Simulation summary

[MACE-MPA-0 (machine-learned potential)] ZnFeCr₃AlSe₈ [R3m] (remark: not the ground state): elastic constant C44 = 24.91 GPa, Poisson's ratio (Hill average) = 0.318, longitudinal speed of sound in a polycrystal = 4.441 km/s, transverse speed of sound in a polycrystal = 2.295 km/s, elastic Debye temperature = 276.4 K
[PET-OMat-S (machine-learned potential)] Mg₃CoO₆ [R-3]: elastic constant C44 = 42.76 GPa, Poisson's ratio (Hill average) = 0.359, longitudinal speed of sound in a polycrystal = 6.752 km/s, transverse speed of sound in a polycrystal = 3.168 km/s, elastic Debye temperature = 484.8 K
[MACE-MPA-0 (machine-learned potential)] Ru₃GaGe₂ [P6/mmm]: elastic constant C44 = 56.19 GPa, Poisson's ratio (Hill average) = 0.355, longitudinal speed of sound in a polycrystal = 5.058 km/s, transverse speed of sound in a polycrystal = 2.396 km/s, elastic Debye temperature = 313.0 K
[PET-OMAD-S+D3(BJ) (machine-learned potential)] HgZn₃Te₄ [I-42m]: elastic constant C44 = 27.40 GPa, Poisson's ratio (Hill average) = 0.333, longitudinal speed of sound in a polycrystal = 3.408 km/s, transverse speed of sound in a polycrystal = 1.705 km/s, elastic Debye temperature = 186.6 K
[PET-OMAD-S (machine-learned potential)] Sn₅C₂Ge₃ [R3m]: elastic constant C44 = 23.42 GPa, Poisson's ratio (Hill average) = 0.314, Vickers hardness (empirical estimate) = 4.323 GPa, longitudinal speed of sound in a polycrystal = 4.185 km/s, transverse speed of sound in a polycrystal = 2.178 km/s, elastic Debye temperature = 255.2 K
[SevenNet-0 (machine-learned potential)] YInPbCl₆ [P312]: elastic constant C44 = 5.72 GPa, Poisson's ratio (Hill average) = 0.376, longitudinal speed of sound in a polycrystal = 2.621 km/s, transverse speed of sound in a polycrystal = 1.167 km/s, elastic Debye temperature = 120.1 K
[DFT (LDA)] NiAl2 [Fm-3m]: elastic constant C44 = 55.37 GPa, Poisson's ratio (Hill average) = 0.307, longitudinal speed of sound in a polycrystal = 6.890 km/s, transverse speed of sound in a polycrystal = 3.637 km/s, elastic Debye temperature = 498.8 K
[PET-OMat-S (machine-learned potential)] NbSiC₂ [R3m]: elastic constant C44 = 47.65 GPa, Poisson's ratio (Hill average) = 0.314, longitudinal speed of sound in a polycrystal = 7.736 km/s, transverse speed of sound in a polycrystal = 4.029 km/s, elastic Debye temperature = 578.8 K
[DFT (r2SCAN)] YSn₃ [Pm-3m], lattice fixed to that of USn₃: elastic constant C44 = 30.54 GPa, Poisson's ratio (Hill average) = 0.368, longitudinal speed of sound in a polycrystal = 3.574 km/s, transverse speed of sound in a polycrystal = 1.635 km/s, elastic Debye temperature = 186.1 K [experiment: unstrained YSn3 (Pm-3m): Debye temperature 210 K (calorimetric)]
[MACE-MPA-0 (machine-learned potential)] Fe4TiSi3 [P4/mmm]: elastic constant C44 = 137.5 GPa, Poisson's ratio (Hill average) = 0.288, longitudinal speed of sound in a polycrystal = 8.150 km/s, transverse speed of sound in a polycrystal = 4.448 km/s, elastic Debye temperature = 667.6 K
[SevenNet-0+D3(BJ) (machine-learned potential)] K₂ReF₆ [P-3m1]: elastic constant C44 = 10.89 GPa, Poisson's ratio (Hill average) = 0.319, longitudinal speed of sound in a polycrystal = 3.299 km/s, transverse speed of sound in a polycrystal = 1.700 km/s, elastic Debye temperature = 228.3 K
[EAM (force field)] Ta2MoCo8Ni [P3m1]: elastic constant C44 = 38.97 GPa, Poisson's ratio (Hill average) = 0.359, longitudinal speed of sound in a polycrystal = 4.838 km/s, transverse speed of sound in a polycrystal = 2.266 km/s, elastic Debye temperature = 326.0 K
[PET-MAD-S 1.6 (machine-learned potential)] YScZn6 [P4/mmm]: elastic constant C44 = 39.55 GPa, Poisson's ratio (Hill average) = 0.316, longitudinal speed of sound in a polycrystal = 4.273 km/s, transverse speed of sound in a polycrystal = 2.217 km/s, elastic Debye temperature = 283.8 K
[PET-MAD-S 1.6 (machine-learned potential)] B₂PAs [I-42d]: elastic constant C44 = 163.9 GPa, Poisson's ratio (Hill average) = 0.146, Vickers hardness (empirical estimate) = 20.78 GPa, longitudinal speed of sound in a polycrystal = 8.897 km/s, transverse speed of sound in a polycrystal = 5.726 km/s, elastic Debye temperature = 804.1 K
[PET-OMAD-S (machine-learned potential)] Ti₄CdSiC₂ [P-6m2]: elastic constant C44 = 64.68 GPa, Poisson's ratio (Hill average) = 0.253, longitudinal speed of sound in a polycrystal = 6.583 km/s, transverse speed of sound in a polycrystal = 3.785 km/s, elastic Debye temperature = 525.0 K
[PET-OMat-S (machine-learned potential)] Ti2Cr2C3 [R-3m] (remark: doubtful: the cell is unstable against strain in DFT): elastic constant C44 = 25.92 GPa, Poisson's ratio (Hill average) = 0.386, longitudinal speed of sound in a polycrystal = 6.450 km/s, transverse speed of sound in a polycrystal = 2.785 km/s, elastic Debye temperature = 428.8 K
[PET-MAD-S 1.6 (machine-learned potential)] RbCuSe [P6₃/mmc]: elastic constant C44 = 17.57 GPa, Poisson's ratio (Hill average) = 0.238, longitudinal speed of sound in a polycrystal = 3.768 km/s, transverse speed of sound in a polycrystal = 2.210 km/s, elastic Debye temperature = 245.7 K
[DFT-PBEsol] RaSrCaFeO₆ [F-43m]: elastic constant C44 = 27.53 GPa, largest spin moment on one atom = 2.188 μB, Poisson's ratio (Hill average) = 0.339, longitudinal speed of sound in a polycrystal = 5.341 km/s, transverse speed of sound in a polycrystal = 2.634 km/s, elastic Debye temperature = 369.8 K
[rigid-ion Morse (force field)] rutile GeO₂: elastic constant C44 = 168.9 GPa, Poisson's ratio (Hill average) = 0.256, longitudinal speed of sound in a polycrystal = 9.015 km/s, transverse speed of sound in a polycrystal = 5.164 km/s, elastic Debye temperature = 809.3 K [experiment: C44 161.5 GPa (single crystal, ultrasonics), Poisson's ratio 0.26 (tetragonal, isotropic average), longitudinal speed of sound 8.56 km/s (rutile, 298 K), transverse speed of sound 4.902 km/s (rutile, 293 K, Hill average of single-crystal elastic constants, ultrasonic pulse), Debye temperature 773.3 K (rutile, 293 K, from elastic constants, Hill average of single-crystal elastic constants, ultrasonic pulse)]
[PET-OMat-S (machine-learned potential)] Ag₄MoTe₄ [I-42m]: elastic constant C44 = 9.70 GPa, Poisson's ratio (Hill average) = 0.377, longitudinal speed of sound in a polycrystal = 2.655 km/s, transverse speed of sound in a polycrystal = 1.182 km/s, elastic Debye temperature = 127.4 K
[PET-OMAD-S+D3(BJ) (machine-learned potential)] CsCdCl₂Br [P4/mmm]: elastic constant C44 = 11.20 GPa, Poisson's ratio (Hill average) = 0.301, longitudinal speed of sound in a polycrystal = 3.556 km/s, transverse speed of sound in a polycrystal = 1.897 km/s, elastic Debye temperature = 206.0 K
[PET-OMat-S (machine-learned potential)] YCu₂Al₃ [P6/mmm]: elastic constant C44 = 74.27 GPa, Poisson's ratio (Hill average) = 0.223, longitudinal speed of sound in a polycrystal = 6.050 km/s, transverse speed of sound in a polycrystal = 3.610 km/s, elastic Debye temperature = 464.8 K
[PET-OMat-S (machine-learned potential)] Sn₂C₁₃Si [P3m1]: elastic constant C44 = 30.86 GPa, Poisson's ratio (Hill average) = 0.236
[PET-OMAD-S (machine-learned potential)] CsHgTlCl6 [P312]: elastic constant C44 = 5.30 GPa, Poisson's ratio (Hill average) = 0.369, longitudinal speed of sound in a polycrystal = 2.316 km/s, transverse speed of sound in a polycrystal = 1.056 km/s, elastic Debye temperature = 109.0 K